InGaZnO4 (R3m), -4.5% uniaxial strain along [0001], other dimensions held / DFT-PBEsol / tension-positive uniaxial stress: -12.82 GPa
Cu4GaVO8 (I-4m2) / PET-OMat-S (machine-learned potential) / C44: 29.54 GPa
Ba2NbSnO6 (P4/mmm) / DFT-PBEsol / ρ_calc: 6.755 g/cm^3 / mean nearest-neighbour distance: 2.212 Å / lattice constant a: 4.147 Å / lattice constant c: 8.323 Å / ⟨d_NN⟩ (Nb site, 6-fold coordination): 2.036 Å
rhombohedral Li2Nb2O3Te3 (No. 146) / DFT-PBE / DOS near E_F (about ±0.2 eV): 0.517 states/eV per atom
tetragonal LaPd2Sb2 (No. 129) / optB88-vdW / mean atomic volume: 24.0 Å3/atom
monoclinic WGeSi2O8 (No. 12) / PET-OMat-S (machine-learned potential) / mean atomic volume: 9.5 Å3/atom
GeSiO4 (C2221) / DFT-PBE / CBM effective mass: 0.53 m₀
hexagonal NaLiHg (No. 187) / RPBE (remark: without LO-TO splitting) / highest Γ-point phonon frequency: 282 cm⁻¹
Mn2ZrTiO6 (R3) / MACE-MPA-0 (machine-learned potential) (remark: without LO-TO splitting) / highest Γ-point phonon frequency: 715 cm⁻¹
L21 MnCu2Al / PET-OMat-S (machine-learned potential) / mean atomic volume: 13.0 Å3/atom [lab value: volume = 13.17 Å³/atom (diffraction)]
orthorhombic HfZrTi2O8 (No. 35) / DFT-PBE / min. optical phonon freq. at Γ (imag. as negative): -78.29 cm⁻¹ / one-third of the trace of the high-frequency dielectric tensor: 6.203 / direction-averaged n(0): 2.491
trigonal ZrSnS3Se (No. 156), at 6 GPa / LDA (VWN) (remark: doubtful: the gap is so narrow that the bands may be crossed or inverted) / computed E_g^dir: 1.077 eV
monoclinic ordered Hf0.625Zr0.375N (No. 8), -1% uniaxial strain along [010] / PET-OMAD-S (machine-learned potential) / mean atomic volume: 11.5 Å3/atom
rhombohedral ordered Cd0.8Hg0.2Te (No. 160) / Stillinger-Weber (force field) (remark: without LO-TO splitting) / highest Γ-point phonon frequency: 203 cm⁻¹
orthorhombic Pb3SnSe4 (No. 65) / GFN1-xTB (tight binding) / shear modulus (VRH average): 48.22 GPa / Hill-averaged Young's modulus: 124.5 GPa / Poisson's ratio (Hill): 0.291 / aggregate compressional wave velocity V_P: 4.313 km/s / v_t (polycrystal): 2.342 km/s / elastic-constant Debye temperature T_D: 266.3 K
trigonal Co7GeSi (No. 156), at 3 GPa / DFT-PBE / lattice constant a: 3.951 Å / lattice constant c: 7.306 Å / ρ_calc: 8.628 g/cm^3 / mean nearest-neighbour distance: 2.359 Å / shortest center-to-vertex distance in the Co coordination polyhedron: 2.304 Å / longest Co–neighbour distance in the first coordination sphere: 2.971 Å
hexagonal zinc(II) selenide / Stillinger-Weber (force field) / shear modulus (VRH average): 27.08 GPa / Hill-averaged Young's modulus: 71.01 GPa / C11: 100.5 GPa / C12: 45.31 GPa / C13: 42.39 GPa / C33: 103.1 GPa [lab value: ZnSe (F-43m): shear modulus = 29.1 GPa, Young's modulus = 70 GPa]
rhombohedral ordered HgSe0.4Te0.6 (No. 160) / PBE+D3(BJ) / mean atomic volume: 32.8 Å3/atom
hexagonal tantalum dioxide (TaO2) (No. 194) / DFT (LDA) / DOS near E_F (about ±0.2 eV): 0.845 states/eV per atom
NaLaPI (P4/mmm), on the lattice of NaLaAsI / GW (G₀W₀@PBE) / computed E_g^dir: 0.569 eV
hexagonal aluminum nitride (AlN) (No. 194) / HSE06@PBE / computed E_g^dir: 6.245 eV [lab value: AlN (F-43m): smallest direct gap = 5.93 eV (film, spectroscopic ellipsometry)]
monoclinic ordered Ge0.25Si0.75 (No. 10) / PET-OMAD-S (machine-learned potential) / elastic-constant Debye temperature T_D: 469.2 K
monoclinic manganese phosphorus trisulfide (MnPS3) (No. 12), -3% uniaxial strain along [100] / rev-vdW-DF2 / computed E_g^dir: 1.020 eV [lab value: unstrained MnPS3 (monoclinic, C2/m): optical gap = 3.0 eV]
cubic LiTl2FeF6 (No. 225) / PBE+U / enthalpy of formation: -2.54 eV per atom
tetragonal NiCuAl2 (No. 123), +3% uniaxial strain along [001] / revPBE / DOS near E_F (about ±0.2 eV): 0.239 states/eV per atom / average band velocity magnitude at E_F: 9.002 10⁵ m/s / tension-positive uniaxial stress: 1.879 GPa
orthorhombic scandium tantalate (ScTaO4) (No. 30) / DFT-PBE (remark: doubtful: it includes the strain energy of another functional's geometry) / enthalpy of formation: -3.32 eV per atom
SnMoS2Se2 (P3m1), +1.5% biaxial strain in the (0001) plane / r2SCAN+rVV10 / mean atomic volume: 22.0 Å3/atom
orthorhombic MgCo2O3 (No. 44) / SevenNet-0 (machine-learned potential) (remark: not the ground state) / B_0: 108 GPa
VSe (Cmcm) / DFT-PBEsol / largest single-site spin moment (m_max): 1.951 μB
monoclinic TiSnS4 (No. 8), -3% biaxial strain in the (100) plane / r2SCAN+D3(BJ) / lattice constant a: 24.51 Å / b-axis length: 3.425 Å / lattice constant c: 6.042 Å / ρ_calc: 3.982 g/cm^3 / mean nearest-neighbour distance: 2.443 Å / shortest center-to-vertex distance in the S coordination polyhedron: 2.409 Å
rutile titania, +1% biaxial strain in the (001) plane / DFT (LDA) (remark: without LO-TO splitting) / highest Γ-point phonon frequency: 797 cm⁻¹ [lab value: unstrained TiO2 (rutile, P42/mnm): highest zone-centre phonon = 826 cm⁻¹ (Raman-active B2g mode)]
orthorhombic tantalum disilicide (TaSi2) (No. 70) / CHGNet 0.3.0 (machine-learned potential) / min. optical phonon freq. at Γ (imag. as negative): 65.75 cm⁻¹